Computed values

YScTl<sub>2</sub>Se<sub>4</sub> in P2/m / MS1 / m<sub>e</sub>*: 1.03 mₑ
Sn<sub>2</sub>GeZnSe<sub>4</sub> in Pm / DFT-LDA (remark: doubtful: it includes the strain energy of another functional's geometry) / formation energy per atom: -0.35 eV per atom
Ti<sub>2</sub>AlO in P6<sub>3</sub>/mmc / HSE06 hybrid DFT / second-order elastic constant C<sub>33</sub>: 303.9 GPa / second-order elastic constant C<sub>44</sub>: 113.7 GPa / isotropic Poisson ratio (VRH): 0.240 / polycrystalline longitudinal sound velocity: 8.383 km/s / S-wave velocity of the polycrystalline material: 4.904 km/s / Debye temperature from elastic wave velocities: 695.0 K
PuS in Pm-3m / r2SCAN meta-GGA / volume: 20.7 Å^3/atom; vs lab value: PuS (Fm-3m): volume = 21.14 Å³/atom (diffraction)
TeSO<sub>4</sub> in C2/c / HSE06+D3 / calculated bandgap: 3.89 eV
tungsten trioxide (WO<sub>3</sub>) in P-42<sub>1</sub>m, uniaxial strain ∥ [001]: -0.8% / r2SCAN meta-GGA / volume: 14.0 Å^3/atom; vs lab value: unstrained WO3 (P21/c): volume = 13.24 Å³/atom (diffraction)
chalcopyrite zinc silicon arsenide, under biaxial strain of -3.6% in the (110) plane / evGW0@r²SCAN / calculated min. direct gap: 1.244 eV; vs lab value: unstrained ZnSiAs2 (chalcopyrite, I-42d): smallest direct gap = 2.12 eV (300 K, A transition, pseudodirect material)
C<sub>3</sub>H<sub>9</sub>ClSi in P2<sub>1</sub>/m, P = 1 GPa / r²SCAN+D3(BJ) (remark: doubtful) / hole effective mass m<sub>h</sub>* harmonically averaged over directions: 1.724 mₑ
HfRuSi in P-62m / mBEEF / formation energy per atom: -0.94 eV per atom
Sb<sub>4</sub>TeSe<sub>3</sub>Cl<sub>4</sub> in P3m1, under biaxial strain of -2.4% in the (0001) plane / MACE-MPA-0+D3(BJ) (machine-learned potential) / volume: 29.4 Å^3/atom
Hg<sub>2</sub>Cd<sub>4</sub>S<sub>3</sub>Se<sub>3</sub> in P3m1 / HSE06 hybrid DFT / calculated bandgap: 0.97 eV
Ba<sub>2</sub>CuO<sub>3</sub> in Immm, under biaxial strain of +1.2% in the (001) plane / DFT (PBEsol) / electronic DOS in a window of about ±0.2 eV centered on the Fermi energy: 0.117 states/eV per atom / strain energy per atom: 2.004 meV/atom / average of the two in-plane principal stresses (tension taken as positive): 1.769 GPa
Sr<sub>4</sub>Al<sub>5</sub>La in P4/mmm / HSE06 hybrid DFT / calculated bandgap: 0.00 eV
Ce<sub>2</sub>HfO<sub>6</sub> in P-3m1, uniaxial strain ∥ [0001]: -2% / SevenNet-0+D3(BJ) (machine-learned potential) / strain energy per atom: 2.710 meV/atom / uniaxial stress (+ tensile, − compressive): -3.490 GPa
Tl2AgSb in Amm2, at 1 GPa / r2SCAN meta-GGA / distance from antimony to the furthest atom in its first coordination sphere: 3.281 angstrom / volumetric change: -3.123 %
ordered RbTe<sub>0.75</sub>Se<sub>0.25</sub> in Pm, under biaxial strain of -3% in the (001) plane / PET-OMAD-S+D3(BJ) (machine-learned potential) / volume: 32.0 Å^3/atom
Os4FeGa5 in P4/mmm / DFT (PBEsol) / volume: 13.3 Å^3/atom
LaAlP2O6 in R-3m, at 15 GPa / DFT (PBEsol) (remark: doubtful) / hole effective mass m<sub>h</sub>* harmonically averaged over directions: 2.914 mₑ
Ni<sub>3</sub>ZnO<sub>7</sub> in R-3, under biaxial strain of -1% in the (0001) plane / revTPSS / calculated bandgap: 1.03 eV
rhombohedral potassium niobate in R3m, +0.75% [11-20]/[1-100] shear strain / r2SCAN meta-GGA / calculated bandgap: 2.71 eV
Al2B6N5P3 in P3m1 / SevenNet-0 (machine-learned potential) (remark: without LO-TO splitting) / highest Γ-point phonon frequency: 1033 cm⁻¹
AuPd<sub>2</sub>CuSn<sub>2</sub> in P3m1, uniaxial strain ∥ [1-100]: -0.5% / GAM / electronic DOS in a window of about ±0.2 eV centered on the Fermi energy: 0.306 states/eV per atom / strain energy per atom: 0.135 meV/atom / uniaxial stress (+ tensile, − compressive): -0.488 GPa
Ag8Al3Ga3 in Pm, Pm order with 58% unlike pairs / PET-OMat-S (machine-learned potential) / E<sub>rel</sub> (reference: Pm ordering, 67% unlike pairs): -0.723 meV/atom
CoCu<sub>4</sub>Ag<sub>4</sub> in I4/mmm / HSE06 hybrid DFT (remark: not the ground state) / calculated bandgap: 0.00 eV